Calculated properties

BaCuP [P-6m2] / PET-OMAD-S (machine-learned potential) / modulus of rigidity (Hill average): 33.70 GPa / Hill-averaged Young's modulus: 85.02 GPa / elastic tensor component C$_{11}$: 114.8 GPa / elastic tensor component C$_{12}$: 36.24 GPa / elastic tensor component C$_{13}$: 33.77 GPa / elastic tensor component C$_{33}$: 99.05 GPa
ScAuPb intermetallic [F$\bar{4}$3m] / PET-MAD-S 1.6 (machine-learned potential) / isotropic aggregate V$_P$: 3.478 km s⁻¹ / polycrystalline shear wave velocity: 1.778 km s⁻¹ / elastic-constant Debye temperature T$_D$: 206.2 K
yttrium copper telluride (Y$_2$CuTe) [R3m] / GGA-PBEsol / ⟨ρλ⟩ (orientational average): 18.14 10⁻¹⁶ Ω m² / resistivity–mean free path product in the basal plane: 18.20 10⁻¹⁶ Ω m² / product of resistivity and electron mean free path along the c direction: 18.04 10⁻¹⁶ Ω m² / Poisson's ratio from the Hill-averaged bulk and shear moduli: 0.327 / isotropic aggregate V$_P$: 4.082 km s⁻¹ / polycrystalline shear wave velocity: 2.069 km s⁻¹
Ru$_2$NiAl$_3$ intermetallic [P$\bar{3}$m1], under biaxial strain of +4.5% in the (0001) plane / r²SCAN / wavenumber of the lowest-lying optical phonon at the Brillouin zone centre (negative if imaginary): 160.0 cm-1
hafnium tantalum iridium oxide (Hf$_2$TaIrO$_8$) [Cmm2] / r²SCAN+rVV10 / volume per atom: 12 Å³ per atom
strontium selenate (SrSeO$_4$) [I4$_1$/a], under biaxial strain of -2.25% in the (001) plane / r²SCAN (remark: without LO-TO splitting) / highest-frequency Γ mode without LO–TO splitting: 893 cm-1
GeSiC [P3m1] / GFN1-xTB (tight binding) (remark: without LO-TO splitting) / highest-frequency Γ mode without LO–TO splitting: 662 cm-1
hafnium germanate (HfGeO$_4$) [I$\bar{4}$m2] / LDA (remark: doubtful: it includes the strain energy of another functional's geometry) / E$_f$: -2.8 eV per atom
hexagonal diamond Si [P63/mmc], -1.5% biaxial strain in the (10-10) plane / B3LYP / calculated band gap: 1.4 eV [lab value: unstrained Si (4-layer polytype, P63/mmc): band gap 1.2 eV (optical transmission)]
tungsten titanium silicide (WTi$_3$Si$_4$) [Pmm2] / HSE / density of states within about 0.2 eV of the Fermi energy: 0.327 states/eV per atom
VRh$_2$Pt intermetallic [Ama2] / r²SCAN+D3(BJ)-ATM+SOC / density of states within about 0.2 eV of the Fermi energy: 0.736 states/eV per atom
Al$_4$GaN$_4$As [Imm2] / GGA-PBEsol / polycrystalline shear wave velocity: 3.827 km s⁻¹ / elastic-constant Debye temperature T$_D$: 550.2 K
InAl$_3$N$_2$As$_2$ [P3m1], (11$\bar{2}$0) plane strained biaxially by +1%, remaining dimensions unchanged / GGA-PBEsol (remark: doubtful) / room-temperature resistivity: 57 μΩ cm
Mo$_3$Au$_2$ intermetallic [I4/mmm] / GGA-PBEsol / bulk modulus B$_0$: 213 GPa
Zr$_2$Pt$_2$Se$_7$Te [P3m1], uniaxial [1$\bar{1}$00] strain of +0.5% / r²SCAN+D3(BJ) / a: 3.803 Å / cell parameter along the c axis: 23.06 Å / volumetric mass density: 7.228 g cm⁻³ / average nearest-neighbour interatomic distance: 2.621 Å / shortest Zr–neighbor distance in the first coordination shell: 2.688 Å / d$_{max}$ from Zr to its first coordination shell: 2.702 Å
barium calcium silver silicide (BaCaAg$_4$Si$_4$) [Cmmm] / SCAN / density of states within about 0.2 eV of the Fermi energy: 0.292 states/eV per atom